Simulation summary

Task: estimate the PET-OMat-S (machine-learned potential) result for tetragonal CoNiCu [P4/nmm].
Answer: volume 11.1 Å³ per atom

Q: What does r2SCAN give for monoclinic CdZn<sub>2</sub>STe<sub>2</sub> [Cm]?
A: The volume is 27.5 Å³ per atom.

Q: What does r²SCAN+SOC give for trigonal YbAl<sub>2</sub>Ge<sub>2</sub> [P-3m1]?
A: The volume is 20.7 Å³ per atom.
Measurements on YbAl2Ge2 (P-3m1) find a volume of 21.34 Å³/atom (293 K, diffraction).

Q: What does r2SCAN give for hexagonal Mg<sub>3</sub>Y<sub>3</sub>PtPd<sub>2</sub> [P-62m]?
A: The volume is 21.6 Å³ per atom.

Q: What does r2SCAN give for orthorhombic IrCoRhAl<sub>4</sub> [Amm2]?
A: The volume is 14.1 Å³ per atom.

Q: What does SevenNet-0 (machine-learned potential) give for PtAg2Cu3 [Pmmm]?
A: The volume is 14.7 Å³ per atom.

Task: estimate the LDA result for AgZnCdAlS4 [I-4].
Answer: volume 20.5 Å³ per atom

Q: What does PBEsol give for orthorhombic Ti<sub>5</sub>C<sub>4</sub>N [Immm]?
A: The volume is 9.8 Å³ per atom.

Task: estimate the r2SCAN result for triclinic copper(II) metavanadate [P-1].
Answer: volume 12.3 Å³ per atom

Task: estimate the PBEsol result for monoclinic InGaV<sub>2</sub>O<sub>8</sub> [P2].
Answer: volume 10.3 Å³ per atom

Task: estimate the r²SCAN+rVV10 result for monoclinic HfNbCoSi<sub>2</sub> [C2/m].
Answer: volume 14.6 Å³ per atom

Task: estimate the HSE06 result for chalcopyrite CdGeP2 [I-42d].
Answer: volume 22.5 Å³ per atom
Measurements on it find a volume of 22.15 Å³/atom (diffraction).

Q: What does HSE06 give for rhombohedral lead metastannate [R-3c]?
A: The volume is 13.4 Å³ per atom.
Experimentally, PbSnO3 (Fd-3m) has a volume of 15.39 Å³/atom (diffraction).

Task: estimate the r2SCAN result for tetragonal Ti<sub>2</sub>Co<sub>2</sub>Al [P4/mbm].
Answer: volume 13.5 Å³ per atom

Task: estimate the r2SCAN result for triclinic MgHgZn<sub>2</sub>TeSe<sub>3</sub> [P1].
Answer: volume 26.6 Å³ per atom

Q: What does PBEsol give for monoclinic Ga<sub>3</sub>AlPN<sub>2</sub>As [Pm]?
A: The volume is 15.6 Å³ per atom.

Q: What does HSE12s give for monoclinic Ba<sub>2</sub>CaLaTe<sub>4</sub> [P2/m]?
A: The volume is 37.8 Å³ per atom.

Task: estimate the r²SCAN+D3(BJ)+SOC result for MoSSe [R3m].
Answer: volume 19.1 Å³ per atom

Task: estimate the PBEsol result for monoclinic Nb<sub>2</sub>Te [C2/m].
Answer: volume 20.2 Å³ per atom

Q: What does PET-MAD-S 1.6 (machine-learned potential) give for tetragonal Ru<sub>3</sub>ZnSi<sub>2</sub> [P4/mmm]?
A: The volume is 12.7 Å³ per atom.

Q: What does PBEsol give for orthorhombic Ni<sub>6</sub>Pd<sub>2</sub>Sn<sub>3</sub>Sb [Pmm2]?
A: The volume is 15.8 Å³ per atom.

Q: What does PBEsol give for orthorhombic ZrIrSn [Pnma]?
A: The volume is 19.2 Å³ per atom.
In the lab, ZrIrSn (P-62m) shows a volume of 18.88 Å³/atom (diffraction).

Task: estimate the PBEsol result for HfZrAsP [P-3m1].
Answer: volume 18.6 Å³ per atom

Q: What does PBEsol give for orthorhombic Ta<sub>4</sub>Nb<sub>4</sub>Pb [Imm2]?
A: The volume is 18.3 Å³ per atom.

Task: estimate the r2SCAN result for tetragonal SrSnS<sub>2</sub>F [P4/nmm].
Answer: volume 21.5 Å³ per atom

Task: estimate the HSE06 result for cubic V<sub>3</sub>Se [Pm-3n].
Answer: volume 12.7 Å³ per atom

Q: What does r2SCAN give for rhombohedral Sc<sub>3</sub>BiN [R-3m]?
A: The volume is 18.1 Å³ per atom.

Task: estimate the MS2 result for scheelite calcium wolframate.
Answer: volume 13.0 Å³ per atom
In the lab, CaWO4 (I41/a) shows a volume of 13.03 Å³/atom (diffraction).

Q: What does PBEsol+D3 give for Mg4SeSTe2 [I-4]?
A: The volume is 28.3 Å³ per atom.

Q: What does r2SCAN give for tetragonal Y<sub>3</sub>Te<sub>2</sub>Se [I4/mmm]?
A: The volume is 27.7 Å³ per atom.

Q: What does r²SCAN+D3(BJ) give for monoclinic HfSSe [C2/m]?
A: The volume is 23.9 Å³ per atom.

Q: What does r2SCAN give for tetragonal La<sub>2</sub>Y<sub>2</sub>AlGa<sub>3</sub> [P-4m2]?
A: The volume is 24.9 Å³ per atom.